Simulation summary

When GaAs in I4mm (at 1.5 GPa) is calculated with GFN1-xTB (tight binding), the average volume per atom is 20.6 Å3/atom. In the lab, GaAs (F-43m) at ambient pressure shows a volume of 22.59 Å³/atom (diffraction).
We ran DFT-PBEsol on CsI in Fm-3m ((001) plane strained biaxially by +3%, remaining dimensions unchanged) (remark: without LO-TO splitting) and found that its highest optical phonon frequency at Γ is 64 1/cm. When unstrained CsI (Pm-3m) is measured, the highest zone-centre phonon is 63.7 cm⁻¹ (give or take 1.7).